Simulation summary

Formula & Space group & System & Method & Remark & Result & experimental value \\
\hline
Y2VAsO8 & I-4m2 & - & PBEsol & - & E_form -2.78 eV atom⁻¹ & - \\
LiLa2NbO6 & P21/c & +0.5% biaxial strain in the (001) plane & r²SCAN & without LO-TO splitting & highest phonon wavenumber at q = 0 (without LO–TO splitting) 714 cm^-1 & - \\
C38-type MnAlGe & - & (110) plane strained biaxially by +1% & rev-vdW-DF2 & - & magnetic moment 0.61 μB per atom & unstrained MnAlGe (Cu2Sb type, P4/nmm): saturation moment per atom 0.567 μB \\
wurtzite MgSe & P63mc & -4.5% biaxial strain in the (10-10) plane & PET-OMat-S (machine-learned potential) & - & lowest optical phonon frequency at Γ (imaginary shown as negative) 52.41 cm^-1 & - \\
Sn2Ge3 & C2/m & - & HSE06 & - & E_form 0.05 eV atom⁻¹ & - \\
Mo & Im-3m & +1% axial strain along [110] at fixed cross-section & LDA (VWN) & - & DOS near EF (about ±0.2 eV) 0.639 states/eV per atom; average Fermi velocity 7.803 10⁵ m/s; direction-averaged Drude plasma frequency 8.559 eV; bulk resistivity × MFP, directional mean 6.102 10⁻¹⁶ Ω m² & Mo (Im-3m): product of resistivity and mean free path 6.2 10⁻¹⁶ Ω m² (film, 295 K, by Fuchs' model, Fuchs-Sondheimer fit of resistivity against thickness); unstrained Mo (Im-3m): plasma energy 7.46 eV (by Drude fit to optical constants) \\
Cd2Mg2S3Se & Pmm2 & pressure: 2 GPa & PBEsol & - & low-frequency dielectric constant 7.9 & - \\
Mg3Zr2 & R-3m & (0001) plane strained biaxially by +1% & r²SCAN & - & mean atomic volume 23.7 Å3/atom & - \\
Ga2AlPN2 & Imm2 & - & r²SCAN & - & E_form -0.58 eV atom⁻¹ & - \\
Rh4As4Se3S & Cm & - & HISS & - & mean atomic volume 17.5 Å3/atom & - \\
Cs2NaCdF6 & Fm-3m & - & SevenNet-0 (machine-learned potential) & - & mean atomic volume 19.3 Å3/atom & - \\
Rb2VCl3F & Immm & uniaxial strain ε = +2.4% along [001] & CHGNet 0.3.0 (machine-learned potential) & not the ground state & lowest optical phonon frequency at Γ (imaginary shown as negative) 19.99 cm^-1 & - \\